Simulation summary

Within RPBE, TaWN2 in Pmm2 (under +1% of biaxial strain in the (010) plane ({11-20} on the underlying hexagonal axes)) is found to have a density of states within about 0.4 eV of the Fermi level of 0.410 states/eV per atom.
A two-dimensional (2D) nanosheet of CuO2Sn in P4mm (2-layer-thick film) was studied in LDA (remark: doubtful), where its density of states at the Fermi level equals 0.264 states/eV per atom.
In the lab, Ga0.25Al0.75N (alloy, wurtzite, P63mc) shows a band gap of 5.25 eV (film, 300 K, deep-UV photoluminescence). Within HSE06@PBE, ordered Ga0.25Al0.75N in Pm is found to have a calculated widest gap near the Fermi level of 4.713 eV and a calculated gap between filled and empty levels of 4.713 eV.
Within PBEsol, C4Ta3Zr in Pm-3m is found to have a bulk modulus of 317 GPa.
Within r2SCAN, a neutral vacancy on the hafnium sublattice in ordered Hf0.5Ti0.5Si2 in Amm2 (calculated in a cell of 30 atoms) is found to have a density of states within about 0.4 eV of the Fermi level of 0.242 states/eV per atom.
Within PBEsol, LaPd5 in P6/mmm is found to have a density of states within about 0.4 eV of the Fermi level of 0.728 states/eV per atom.
Within HSE06, the CuPt-ordered InAs0.5Sb0.5(11-20) surface (4.5-Å-thick slab) is found to have an ionization energy of 5.31 eV.
Within rev-vdW-DF2, GeSb2Se4 in R3m is found to have a volume of 25.9 Å³ per atom.
Within PBEsol, Mo2Sn6W in C222 (remark: doubtful: it includes the strain energy of another functional's geometry) is found to have an energy of mixing from MoSn2 and WSn2 in the P6222 structure of -2.790 meV/atom.
Br substituting for Te (site 2 of 6) in HfZrSeTe3 in P3m1 (1 in 18) was studied in optB88-vdW (remark: doubtful: it includes the strain energy of another functional's geometry), where its substitution energy equals -1.06 eV.
Experiment gives NW (δ, WC-type, P-6m2) a formation enthalpy of -24.5 kJ/mol, or -0.127 eV/atom (298 K). NW in P63mc was studied in rSCAN (remark: doubtful: it includes the strain energy of another functional's geometry), where its formation energy equals -0.16 eV per atom.
A neutral vacancy on the sulfur sublattice (site 6 of 7) in ordered Ta0.75Nb0.25S1.75Se0.25 in P3m1 (36-atom simulation cell, with respect to the elemental phases) was studied in r²SCAN+D3(BJ), where its formation energy equals 2.81 eV.
Within SCAN, rock-salt YS in Fm-3m is found to have a density of states within about 0.4 eV of the Fermi level of 0.423 states/eV per atom.
Within PBEsol, the (010) surface of Cd3HgZnTe5 in Cm (4.5 Å film) is found to have an ionization energy of 5.29 eV.
Within PBE, an arsenic dopant on a tellurium site in antifluorite Li2Te in Fm-3m (x_As = 12.5%) (remark: doubtful: the moment doesn't fit the electron count, so bands are partly filled on this k-mesh) is found to have a net spin moment of the cell of 0.776 μB and a largest spin moment on one atom of 0.347 μB.
Nb2O8ScY in P2 was studied in SevenNet-0 (machine-learned potential), where its volume equals 12.7 Å³ per atom.
A sheet of CdTiBrCl5 was studied in PBE (remark: doubtful: the cell and its end members may not have kept one structure), where its energy of mixing from CdTiCl6 and CdTiBr6 as such sheets equals -1.339 meV/atom.
the Ge2O6Ti(0 0 1) surface in C2 (5.9-Å-thick slab) was studied in PBE, where its ionization energy equals 7.78 eV.
Within RPBE+D3(BJ), the ordered HgSe0.5Te0.5(11-20) surface in P3m1 (8.8-Å-thick slab) is found to have an ionization energy of 5.01 eV.
Within PBE+rVV10L, a sheet of YBi2SbS6 in Cm (1 layer) is found to have a calculated band gap of 1.11 eV.
ordered In0.2Ga0.4Al0.4As in R3m was studied in PET-MAD-S 1.6+D3(BJ) (machine-learned potential), where its lowest optical phonon at the zone centre (negative if imaginary) equals 39.63 cm⁻¹.
wurtzite-derived MoN4Zn3 was studied in rev-vdW-DF2, where its formation energy equals -0.34 eV per atom.
Within SCAN, ordered Sn0.75Ge0.25O2 in Pmmm is found to have a calculated widest gap near the Fermi level of 1.376 eV and a calculated gap between filled and empty levels of 1.376 eV.
Within PBEsol, a neutral interstitial lithium atom in O3SnZn in R32 (40-atom simulation cell, with respect to the elemental phases) is found to have a formation energy of -0.78 eV.
Within HSE06@PBE, the Cl4K2Mg(1 0 0) surface in I4/mmm (12.3-Å-thick slab) is found to have an electron affinity of 1.45 eV.
the Ge2NiPt(1 0 0) surface in Pmn21 (5.4-Å-thick slab) was studied in r²SCAN+rVV10 (remark: doubtful: it includes the strain energy of another functional's geometry), where its surface energy equals 1.62 J/m².
the thortveitite-type As2Mg2O7(1 1 0) surface (15.3-Å-thick slab) was studied in r2SCAN, where its mean distance to the nearest neighbour equals 1.749 Å, its distance between the film's outermost nuclei equals 14.59 Å and its shortest distance between two atoms equals 1.674 Å.
Pb substituting for Al in ZrTaAlC in P-3m1 (12.5% Pb) was studied in PBE, where its density of states within about 0.4 eV of the Fermi level equals 0.361 states/eV per atom.
A neutral Ni vacancy in ilmenite NiTiO3 in R-3 (40-atom cell) was studied in PBEsol (remark: not the ground state), where its net spin moment of the cell equals 12 μB and its largest spin moment on one atom equals 1.352 μB.
Neutral antisite tantalum on the titanium sublattice (site 2 of 3) in Si4TaTi3 in Pmmm (32-atom simulation cell, with respect to the elemental phases) was studied in LAK (remark: doubtful: it includes the strain energy of another functional's geometry), where its formation energy equals 0.64 eV.
Within PET-OMat-S+D3(BJ) (machine-learned potential), a two-dimensional (2D) nanosheet of 4H-GaSe (3-layer-thick film) is found to have a cleavage energy of 0.30 J/m².
Within r2SCAN, the CGeSi2(11-20) surface in R3m (6.7-Å-thick slab) (remark: doubtful: the cells may differ in a second way, such as a distortion that only some of them made, so their differences needn't come from the stated change) is found to have a surface energy of 0.75 J/m².